DFT results

monoclinic Ta2O5 (C2/m) by r²SCAN => ΔH_f -3.08 eV atom⁻¹; vs measured: Ta2O5 (phase not stated): formation enthalpy = -2090.9 kJ/mol (298 K)
tetragonal BaMnZnP2 (I-4m2) by r²SCAN => cell volume per atom 21.3 Å^3/atom
monoclinic Al2(CN2)I4 (C2/m) by r2SCAN+D4 => principal EFG component V_zz at N -3.29 10²¹ V/m², N quadrupolar asymmetry parameter η_Q 0.61, highest ¹⁴N NQR frequency 1.465 MHz
trigonal Li5Cu2Ge2 (P-3m1) by PBE => net spin moment 0.00 μ_B/atom
orthorhombic NiGeS (Pca2_1) by mBJ => calculated minimum direct gap minus fundamental gap with the modified Becke–Johnson potential 0.15 eV
trigonal GaSbCl (P-3m1) by r2SCAN+rVV10 => m*_DOS,e 0.46 m₀, electron effective mass in the lightest direction 0.09 m₀, energy of the next band above the CBM at the same k-point, relative to the CBM 0.50 eV, DOS effective mass m_d* for holes 1.28 m₀, effective hole mass m_h* along the direction of smallest mass 0.33 m₀, effective hole mass m_h* along the direction of largest mass 10.32 m₀
orthorhombic Li2Be2SiTe5 (Imm2) by r²SCAN => ΔH_f -0.53 eV atom⁻¹
tetragonal TmTl8 (I4/mmm) by r²SCAN => density ρ 11.71 g/cm^3, decomposition energy ΔE_d (compound minus competing phases) 79 meV atom⁻¹, DOS(E_F) 0.42 per eV per atom
triclinic La6PtBr10 (P-1) by r2SCAN+rVV10 => ΔH_f -1.98 eV atom⁻¹
orthorhombic PbBr2 (Pnnm), temperature: 300 by self-consistent phonons (a learned potential corrected by PBEsol, on DFT's structure as the potential relaxed it when warm) => lowest static phonon frequency in the supercell at room temperature from SCPH with a PBEsol-corrected machine-learning potential 13 1/cm, static SCPH frequency of the lowest cell-doubling mode at room temperature with a PBEsol-corrected potential 15 1/cm, static frequency ω of the lowest-lying q = 0 optical phonon at room temperature by SCPH on a PBEsol-corrected potential 22 1/cm, degree of anharmonicity σ at room temperature from SCPH, as relaxed with a machine-learning potential corrected to PBEsol 0.42, SCPH volume V at room temperature using an interatomic potential corrected to PBEsol 37.04 Å^3/atom, lattice vibrational contribution to the free energy at room temperature within SCPH on a PBEsol-corrected potential -96.2 meV atom⁻¹; vs measured: PbBr2 (Pnma): volume = 30.32 Å³/atom (diffraction)
tetragonal KCu10Se2 (P4/mmm) by phonons alone in PBEsol, at 300 K => electron MFP at room temperature 12.7 nm
OsBe2 (I4/mmm) by r²SCAN => cell volume per atom 10.2 Å^3/atom
cubic Y3PbN (Pm-3m) by r²SCAN => density ρ 7.26 g/cm^3, decomposition energy ΔE_d (compound minus competing phases) 60 meV atom⁻¹, E_coh 5.11 eV atom⁻¹, DOS(E_F) 0.57 per eV per atom
monoclinic Li2YSbS4 (C2) by HSE06 => cell volume per atom 20.7 Å^3/atom
CaNiGe (Pnma) by PBEsol => cell volume per atom 17.4 Å^3/atom
orthorhombic Ca7Zn4Ga4 (Imm2) by r2SCAN+rVV10 => cell volume per atom 24.6 Å^3/atom
orthorhombic Ba2RhGe (Amm2) by linear response in PBEsol => dimensionless e-ph coupling constant 0.74
hexagonal NaNO3 (P-62c) by r²SCAN => cell volume per atom 13.1 Å^3/atom; vs measured: NaNO3 (R-3c): volume = 12.69 Å³/atom (diffraction)
Tl2TeO3 (P-3m1) by r²SCAN => electron effective mass 1.62 m₀
L12 Ni3Ge, element: Ni by r²SCAN => average screening-induced shift of the nickel 2p3/2 level -0.27 eV
monoclinic AlVO2F4 (Pc) by r2SCAN+rVV10 => lowest optical phonon frequency 104 1/cm, frequency of the highest optical mode at the Γ point (LO–TO splitting included) 1046 1/cm
tetragonal RbFeSe2 (P4_2/mmc) by r2SCAN+rVV10 => cell volume per atom 26.7 Å^3/atom
PdPtTe3 (R-3m) by rev-vdW-DF2 => cell volume per atom 24.1 Å^3/atom
orthorhombic MgIrP (Pmc2_1) by r2SCAN, from the Fermi surface => directionally averaged Drude plasma energy 3.67 eV
tetragonal InGeSbO6 (P4_2nm) by HSE06 => calculated VBM–CBM gap 2.74 eV
monoclinic PbOs2O4N2 (C2/m) by r²SCAN => calculated VBM–CBM gap 0.00 eV
tetragonal Hf2Nb3H (I-4m2) by r²SCAN => ΔH_f -0.10 eV atom⁻¹
rhombohedral Li2CrO4 (R-3), temperature: 300 by Boltzmann equation in PET-MAD, on a structure that the potential relaxed and DFT didn't => average lattice thermal conductivity at room temperature from the Boltzmann transport equation with a machine-learned potential 3.16 W/(m·K), largest eigenvalue of the κ_l tensor at room temperature (MLIP + BTE) 3.73 W/(m·K), lattice thermal conductivity along the least conductive direction at room temperature (BTE, machine-learned potential) 2.88 W/(m·K), κ_ph anisotropy ratio (max/min, 300 K, MLFF + BTE) 1.30, mean phonon thermal conductivity κ_ph at room temperature for isotopically pure material (Boltzmann transport, machine-learned force field) 3.18 W/(m·K), average fractional linewidth Γ/ω at room temperature from the phonon BTE with an ML potential 2.4 %
ReB2-type OsB2 by r²SCAN => ΔH_f -0.22 eV atom⁻¹
Be2GeO4 (I-42d), temperature: 300, bands: hse06, carriers: electrons, doping: 19 by strained cells' levels (r2SCAN, without spin-orbit coupling) => electron deformation potential 5.2 eV
K2BeSi4O10 (P21/c) by r²SCAN => strength of the most intense infrared absorption line from 770 to 1250 cm⁻¹, normalised to the whole-spectrum total 13 %, I_IR of the most intense line in the range 770–1250 cm⁻¹ 1421 km/mol per formula unit, integrated infrared intensity per unit volume over the 770–1250 cm⁻¹ region 32.54 km/mol per Å³
orthorhombic NaCdPO4 (Pnma) by r2SCAN+rVV10 => density ρ 4.35 g/cm^3, decomposition energy ΔE_d (compound minus competing phases) -30 meV atom⁻¹, E_coh 4.73 eV atom⁻¹